Calculated properties

| formula | space group | system | experimental value | functional | remark | result |
|---|---|---|---|---|---|---|
| MoPt2-type WPt₂ | - | uniaxial strain ∥ [100]: -0.75% | - | HSE | without LO-TO splitting | top optical phonon 194 cm⁻¹ |
| Sn₃GeO₈ | C2/m | - | - | HSE | - | theoretical band gap 2.86 eV |
| Zr₂Ta₂SiGe | Imma | - | - | GGA-PBEsol | - | energy of formation -0.72 eV per atom |
| Mg₂CdZn₂O₅ | I4̄m2 | - | - | r²SCAN | without LO-TO splitting | top optical phonon 634 cm⁻¹ |
| Cu₂In | R3m | lattice fixed to that of Ag₂In | - | GGA-PBEsol | - | resistivity times mean free path, ρλ (along c) 9.847 10⁻¹⁶ Ω m² |
| Zr₂Pt₂GaSb | I4̄2d | - | - | r²SCAN | without LO-TO splitting | top optical phonon 236 cm⁻¹ |
| α-HgS | - | +1.5% shear, axes [0001] and [11̄00] | - | LDA | - | lowest optical phonon at the zone centre (negative if imaginary) 40.83 cm⁻¹ |
| HfTiSi | I4/mmm | - | - | r²SCAN | - | density 8.252 g/cm³; mean distance to the nearest neighbour 2.689 Å; lattice constant a 3.746 Å; lattice constant c 14.60 Å; mean distance from the Hf site to its 5 nearest neighbours 2.745 Å |
| CdAs2PbO6 | R3 | - | - | LDA | - | theoretical band gap 1.53 eV |
| TaWS₃Te | P3m1 | uniaxial strain ∥ [11̄00]: +3% | - | r2SCAN+D3(BJ) | - | volume 20.7 Å³ per atom |
| NbS | P-6m2 | - | - | MACE-MPA-0 (machine-learned potential) | without LO-TO splitting | top optical phonon 237 cm⁻¹ |
| TaWS₂Se₂ | P3m1 | +1% (0001) biaxial strain | - | r2SCAN+D3(BJ) | - | volume 20.3 Å³ per atom |
| D022 TaPd₃ | - | uniaxial strain ∥ [100]: +3.6% | unstrained TaPd3 (I4/mmm): volume 15.01 Å³/atom (diffraction) | r2SCAN+SOC | - | volume 15.3 Å³ per atom |
| BaScGeF | P4/nmm | -1% (110) biaxial strain | - | DD-r2SCANH | - | theoretical band gap 1.58 eV |
| Cu₂GeCl₆ | R3̄ | lattice fixed to that of Cu₂SnCl₆ | - | LDA | - | lowest optical phonon at the zone centre (negative if imaginary) 31.24 cm⁻¹ |
| Sr₂MgZn | P4/mmm | - | - | GGA-PBEsol | - | bulk modulus 24 GPa |
| Au₅InSb | P4/mmm | - | - | GGA-PBEsol | - | volume 19.8 Å³ per atom |
| Heusler InLaAg₂ | - | - | - | GGA-PBEsol | - | lowest optical phonon at the zone centre (negative if imaginary) 80.03 cm⁻¹ |
| C54 TiSi₂ | - | -0.8% (100) biaxial strain | - | mBEEF | - | density of states within about 0.2 eV of the Fermi level 0.341 states/eV per atom |
| PdCu | C2/m | - | - | r²SCAN | - | density of states within about 0.2 eV of the Fermi level 0.455 states/eV per atom; mean Fermi velocity 4.944 10⁵ m/s |
| V4Rh4Ga2BiSb | I-4 | on the lattice of Nb4Rh4Ga2BiSb | - | r²SCAN | without LO-TO splitting | top optical phonon 240 cm⁻¹ |
| GaCl₂I | P1̄ | at 1 GPa | - | HSE06+D3 | - | lowest optical phonon at the zone centre (negative if imaginary) 38.48 cm⁻¹ |
| Ga2Sb4N3As3 | Pmm2 | - | - | HSE | - | density of states within about 0.4 eV of the Fermi level 0.179 states/eV per atom |
| TaAs₂ | C2/m | - | - | LDA | - | volume 17.3 Å³ per atom |